Computed values

Formula & Space group & Case & Theory & Remark & Result & expt. \\
\hline
rhombohedral NbSeSH & R3m & -1.5% [11$\bar{2}$0] uniaxial strain & r²SCAN & - & computed band gap 1.7 eV & - \\
tetragonal Cu$_2$Sc$_2$Ba$_3$O$_5$S$_2$ & I4/mmm & - & HSE & - & computed band gap 3.0 eV & band gap 3.27 eV (powder, diffuse reflectance) \\
monoclinic C$_2$H$_{12}$F$_6$N$_6$Ti & C2/m & biaxially strained by +2.4% in the (001) plane & r2SCAN-L & - & computed band gap 3.2 eV & - \\
tetragonal GaRhZr$_4$ & P4/mcc & - & PET-OMat-S (machine-learned potential) & - & lowest optical phonon at the zone centre (negative if imaginary) 73.39 cm⁻¹ & - \\
V4InAlC2 & P-6m2 & - & RPA@r2SCAN & - & energy of formation -0.5 eV/atom & - \\
IrCo2Cu2Al & Imm2 & - & rMS-RPBEl & - & net moment 0.6 μB/atom & - \\
ReMo$_2$WS$_8$ & - & ultrathin sheet, uniaxial Δa/a$_0$ = +2%, with a the shortest lattice vector & LDA & - & work function 4.4 eV & - \\
Sr3Al2Sn4 & C2/m & - & GGA-PBEsol & - & bulk modulus 41 GPa & - \\
monoclinic InNa$_5$F$_8$ & C2/m & - & PET-MAD-S 1.6 (machine-learned potential) & - & energy of formation -2.9 eV/atom & - \\
monoclinic HfAl$_2$BaO$_6$ & P2$_1$/c & at p = 2.5 GPa & GGA-PBEsol & - & computed band gap 3.9 eV & - \\
rhombohedral Al$_3$Ga$_4$P$_3$Sb$_4$ & R3m & biaxially strained by +1.6% in the (0001) plane & SevenNet-0 (machine-learned potential) & - & volume 26 Å³/atom & - \\
Zr2OsCo & R-3m & - & PET-OMat-S (machine-learned potential) & not the ground state & volume 17 Å³/atom & - \\